[DFT-r2SCAN] full-Heusler Co2FeSi: ΔHf = -0.42 eV atom⁻¹; vs lab value: formation enthalpy -154 kJ/mol (powder, 298 K, high-temperature direct synthesis calorimetry)
[DFT-r2SCAN] CuSc2Se4 (space group Fd-3m): ΔHf = -1.41 eV atom⁻¹